formula & symmetry & functional & result & experiment \\
\hline
Zn$_2$Pt$_3$O$_8$ & R3m & r²SCAN & net magnetic moment 0.00 μB/atom & - \\
O3-KCrO$_2$ & - & PBE & volume 12.2 Å³/atom & volume = 11.97 Å³/atom (diffraction) \\
AlNbN$_2$ & P6$_3$/mmc & r²SCAN & volume 9.4 Å³/atom & - \\
YCuSiSe4 & I-4 & r2SCAN+rVV10 & net magnetic moment 0.00 μB/atom & - \\
RbAuTe & Cmcm & HSEsol & net magnetic moment 0.00 μB/atom & - \\
AgMnF4 & C2/m & r2SCAN+U+rVV10 & computed band gap 1.20 eV & - \\
GdI3 & R-3 & r2SCAN+rVV10 & largest atomic moment 7.01 μB; magnetisation 0.00 T; lead of parallel spins over the best other order -1 meV per magnetic atom & - \\
LaZnSb$_2$ & P4/nmm & r²SCAN & shear modulus 18 GPa; Young's modulus 49 GPa & - \\
Li$_2$CrO$_3$ & P$\bar{1}$ & r2SCAN+U & largest atomic moment 1.55 μB; magnetisation 0.00 T; lead of parallel spins over the best other order -34 meV per magnetic atom & - \\
LiPd & P$\bar{6}$m2 & r²SCAN & net magnetic moment 0.00 μB/atom & - \\
CrVO5 & Cc & r2SCAN+U & density 4.39 g/cm³; energy above competing phases 121 meV/atom & - \\
Hg3Se2Br2 & I213 & HSE06 & computed least direct gap 2.65 eV & Hg3Se2Br2 (C2/m): band gap = 2.22 eV (direct) \\